First-principles data

optB88-vdW predicts that NiSBr (Pmmn) has a D(E) averaged from about 0.2 eV below to about 0.2 eV above EF of 0.598 states/eV per atom.
DFT (PBEsol) predicts that ZnBeSTe (Cm) (remark: without LO-TO splitting) has a highest Γ-point phonon frequency of 539 cm⁻¹.
DFT (PBEsol) predicts that the (10-10) face of L11 CuNi (R-3m) (5.0 Å film) has a surface energy of 2.36 J/m^2.
HSE06@PBE gives a 2D sheet of Sn3S4Se2 (C2/m) (2 layers) a theoretical direct band gap of 1.548 eV.
optB88-vdW predicts that InSb (remark: doubtful: the k-mesh, or the interpolation on it, may be too coarse) has a Voigt–Reuss–Hill shear modulus of 14.30 GPa, a Hill Young's modulus EH of 38.15 GPa, an elastic modulus C11 of 52.05 GPa, an elastic modulus C12 of 31.45 GPa, an elastic modulus C44 of 17.81 GPa and a Poisson's ratio νH in the Hill approximation of 0.334. Measurements on it find a shear modulus of 24.2 GPa (zincblende, isotropic polycrystal average), a Young's modulus of 61.9 GPa (zincblende, isotropic polycrystal average), a C11 of 67.2 GPa (zincblende, 298 K), a C12 of 36.5 GPa (single crystal, 298 K, adiabatic), a C44 of 30.2 GPa (cubic, single crystal, 298 K) and a Poisson's ratio of 0.298 (isotropic average of measured elastic constants).
DFT (r2SCAN) gives a neutral silicon vacancy (site 1 of 3) in open-framework Si (Si24) (36-atom cell) (remark: doubtful: the moment doesn't fit the electron count, so bands are partly filled on this k-mesh) a theoretical energy gap between occupied and unoccupied states of 0.000 eV.
hybrid DFT (HSE06) predicts that SnScGeSbSe5 (P3m1) has a theoretical energy gap of 0.89 eV.
DFT (PBE) predicts that I substituting for Te (next to 1 Cd and 3 Hg) in HgCd2STe2 (P3m1) (1 in 8) (remark: doubtful) has a ΔE_sub of 0.01 eV.
DFT (PBE) gives a chromium-on-tungsten substitution (site 2 of 2) in ordered W0.75Mo0.25Se2 (Imm2) (1 in 6) (remark: doubtful) a theoretical widest DOS gap near the Fermi level EF of 0.756 eV and a theoretical energy gap between occupied and unoccupied states of 0.756 eV.
revTPSS gives a neutral phosphorus-on-indium antisite defect in CuPt-type In0.5Al0.5P (28-atom cell, from the pure elements) (remark: doubtful: it includes the strain energy of another functional's geometry) a ΔEf of 1.65 eV.
DFT (LDA) predicts that the (100) face of Cu3InO2 (P2) (13.6 Å film) (remark: doubtful: it includes the strain energy of another functional's geometry) has a surface energy of 0.57 J/m^2.
DFT (PBEsol) predicts that a neutral Ge vacancy (site 4 of 4) in GeSi2 (Cm) (36-atom cell, Ge-rich) (remark: doubtful: it includes the strain energy of another functional's geometry) has a ΔEf of 3.38 eV.
DFT (PBEsol) predicts that a cadmium-on-copper substitution in beta-CuI (P6_3mc) (1 in 18) (remark: doubtful: the moment doesn't fit the electron count, so bands are partly filled on this k-mesh) has a cell spin magnetic moment of 0.745 μ_B and a maximum local spin moment of 0.195 μ_B.
HSE06@PBE gives the neutral mercury vacancy in hexagonal HgO (24-atom cell) (remark: doubtful) a theoretical widest DOS gap near the Fermi level EF of 0.834 eV. Experiment gives undoped HgO (montroydite, Pnma) a band gap of 1.9 eV.
PW91 gives LaB6 (Pm-3m) (remark: doubtful: it includes the strain energy of another functional's geometry) a formation energy per atom of -0.56 eV per atom. Measurements on LaB6 (Pm-3m) find a formation enthalpy of -400.4 kJ/mol (298 K, solution calorimetry in Pt).
HSEsol predicts that TiGeO4 (Cmmm) has a theoretical widest DOS gap near the Fermi level EF of 2.836 eV and a theoretical energy gap between occupied and unoccupied states of 2.836 eV.
DFT (PBEsol) predicts that the (100) face of orthorhombic MoGe2 (6.3 Å film) has an average nearest-neighbor distance of 2.566 Å, a slab thickness between the outermost nuclei of 5.340 Å and a minimum nearest-neighbour distance of 2.549 Å.
DFT (PBE) gives a substitutional iron atom in hcp Co (under -3% of biaxial strain in the (0001) plane, 6.25% Fe) a D(E) averaged from about 0.4 eV below to about 0.4 eV above EF of 0.976 states/eV per atom, a near-EF spin polarization of -60.77 %, a cell spin magnetic moment of 27.02 μ_B and a maximum local spin moment of 2.554 μ_B.
DFT (r2SCAN) predicts that a neutral nickel-on-aluminum antisite defect in AlNi (R-3m) (under +1.6% of biaxial strain in the (0001) plane ({111} on the underlying cubic axes), 32-atom cell) has a D(E) averaged from about 0.4 eV below to about 0.4 eV above EF of 0.515 states/eV per atom.
DFT (r2SCAN) gives RuTiO4 (Cmmm) a D(E) averaged from about 0.4 eV below to about 0.4 eV above EF of 0.374 states/eV per atom, a near-EF spin polarization of -81.42 % and a maximum local spin moment of 1.144 μ_B.
DFT (PBE) predicts that rock-salt CdTe has a formation energy per atom of -0.28 eV per atom. As measured, CdTe (F-43m) has a formation enthalpy of -0.5182 eV/atom (metal solution calorimetry).
LAK predicts that a neutral silicon-on-germanium antisite defect (site 3 of 4) in ordered Ge0.8Si0.2 (C2/m) (30-atom cell, Si-rich) (remark: doubtful: it includes the strain energy of another functional's geometry) has a ΔEf of 0.06 eV.
MACE-MPA-0 (machine-learned potential) predicts that a neutral hydrogen interstitial defect in rock-salt ZnO (Fm-3m) (32-atom cell, Zn-rich) has a ΔEf of 1.41 eV.
DFT (PBE) gives a gallium-on-aluminum substitution (6-fold site) in Al3Pt2 (P-3m1) (1 in 18) a D(E) averaged from about 0.4 eV below to about 0.4 eV above EF of 0.196 states/eV per atom.